DFT results

SrAuSi3 in I4mm by PET-OMAD-S (machine-learned potential) (remark: without LO-TO splitting) -> highest optical phonon frequency at Γ 371 1/cm
ReMoTe₄ in P6̄m2 by MACE-MPA-0 (machine-learned potential) (remark: doubtful: it includes the strain energy of another functional's geometry) -> formation energy from the elements 0.0 eV/atom
Pb2SSe in P4/mmm, +2% uniaxial strain along [001] by BLYP -> calculated smallest direct gap 0.630 eV; vs lab value: unstrained PbS0.5Se0.5 (alloy, Fm-3m): band gap = 0.33 eV (300 K)
ordered Ga₀.₂₅Al₀.₇₅ in C2/m, -3% isotropic strain within the (001) plane by PET-OMAD-S (machine-learned potential) -> cell volume per atom 16 Å³ per atom
TiZn in R3̄m by PBE -> DOS within ~0.2 eV of E_F 0.714 states/eV per atom, average Fermi velocity 3.659 10⁵ m/s
CuAu-type CuInSe₂, +2% isotropic strain within the (001) plane by PET-OMat-S (machine-learned potential) -> cell volume per atom 26 Å³ per atom; vs lab value: unstrained CuInSe2 (I-42d): volume = 24.29 Å³/atom (diffraction)
theta-Al2O3 in C2/m, +0.8% biaxial strain in the (001) plane by SCAN -> electron effective mass 0.38 m₀
La₃YSc₄O₁₂ in Im3̄m by PBEsol -> formation energy from the elements -3.4 eV/atom